Computed values

With PBEsol, we obtain for CoFe₂Ni (#99) a volume of 11.0 Å³/atom.

With r2SCAN, we obtain for Gd₂PSe (#166) ((0001) plane strained biaxially by +1.5%) (remark: doubtful) a density of states within about 0.2 eV of the Fermi level of 0.372 states/eV per atom.

With PBEsol, we obtain for AlBNAs (Pmm2) (on the lattice of AlBNP) a computed band gap of 0.00 eV.

With HSE06@PBE, we obtain for KNbSe2 (P63/mmc) (-1% biaxial strain in the (0001) plane) a computed smallest direct gap of 1.714 eV.

With PBEsol, we obtain for BaMoO₈SrW (#82) an electron effective mass of 2.22 m_e.

Calculations on LaLuO3 (P-3m1) with PBEsol yield an electron effective mass of 1.48 m_e.

Calculations on Mo₂S₂SeTe (#156) ((0001) plane strained biaxially by +3%) with PBE+D3(BJ) (remark: doubtful: the gap is so narrow that the bands may be crossed or inverted) yield a computed band gap of 0.10 eV.

With MACE-MPA-0+D3(BJ) (machine-learned potential), we obtain for Ge2N2O (Cmc21) a formation energy of -0.69 eV/atom.

With LDA, we obtain for ordered Sn₀.₂Si₀.₈C (#119) ((100) plane strained biaxially by -3%) a computed smallest direct gap of 0.696 eV.

With PET-OMat-S+D3(BJ) (machine-learned potential), we obtain for F₄KNaNi (#42) ((110) plane strained biaxially by +2%) an energy relative to the unstrained cell of 3.181 meV/atom and a mean in-plane stress, positive in tension of 1.730 GPa.

With PBE0, we obtain for pre-perovskite O₃PbTi ((110) plane strained biaxially by -2.25%) a computed smallest direct gap of 4.494 eV.

With LDA, we obtain for FeSn (P6/mmm) (on the lattice of FeGe) a density of states within about 0.2 eV of the Fermi level of 0.839 states/eV per atom, a spin polarisation near the Fermi level of -66.82 % and a largest spin moment on one atom of 1.231 μB. In the lab, unstrained FeSn (B35, P6/mmm) shows an ordered moment of 1.5 μB (for Fe, 77 K).

With PBE+D3(BJ), we obtain for tetradymite-type Sb2SeTe2 (R-3m) a lattice constant a of 4.188 Å, a lattice constant c of 29.31 Å, a density of 6.464 g/cm³, a mean distance to the nearest neighbour of 2.987 Å, a shortest distance from Sb to its first shell of neighbours of 2.985 Å and a longest distance from Sb to its first shell of neighbours of 2.994 Å. In experiments on it, a = 4.188, c = 29.937 Å (tetradymite type).

With PBEsol+D3, we obtain for 3C-CSi (#216) a computed smallest direct gap of 4.452 eV. Measurements on CSi (F-43m) find a smallest direct gap of 6.0 eV (3C, 298 K).

With PBEsol, we obtain for ordered Hf₀.₄Zr₀.₆N (#12) ((010) plane strained biaxially by -2.4%) a volume of 11.3 Å³/atom.

Calculations on SnMoS2Se2 (P2/m) with MS2 yield a density of states within about 0.2 eV of the Fermi level of 0.544 states/eV per atom.

With LDA, we obtain for Al₆CoCu (#187) a volume of 14.0 Å³/atom.

With PBE, we obtain for FeRu₂V (#225) a magnetic moment of 1.10 μB/atom.

With PBEsol, we obtain for ε-Cu₃Sn (#59) ([001] axis strained uniaxially by -2%) a lattice constant a of 4.294 Å, a lattice constant b of 5.490 Å, a lattice constant c of 4.687 Å, a density of 9.299 g/cm³, a mean distance to the nearest neighbour of 2.601 Å and a shortest distance from Sn to its first shell of neighbours of 2.690 Å. Experiment gives Cu3Sn (Pmmn) a = 4.32, b = 5.49, c = 4.74 Å (diffraction, on the paper's own axes). Experiment gives unstrained Cu3Sn (orthorhombic Cu3Ti type, Pmmn) a density of 8.9 g/cm³.

With LDA (VWN), we obtain for CNTaW (#156) (remark: doubtful) a mean Fermi velocity of 4.235 10⁵ m/s.

With LAK, we obtain for MoN₂V (#194) ((0001) plane strained biaxially by -0.8%) a density of states within about 0.2 eV of the Fermi level of 0.260 states/eV per atom.

With PBEsol, we obtain for CN₄V₅ (#166) ((112̄0) plane strained biaxially by -2%) a volume of 8.3 Å³/atom.

With AM05, we obtain for AgAl₄Cu₁₁ (#115) (remark: doubtful: it includes the strain energy of another functional's geometry) a formation energy of -0.16 eV/atom.

Calculations on MoSiC2 (P63mc) (-1% biaxial strain in the (0001) plane) with PBE (remark: without LO-TO splitting) yield a highest zone-center phonon of 786 cm-1.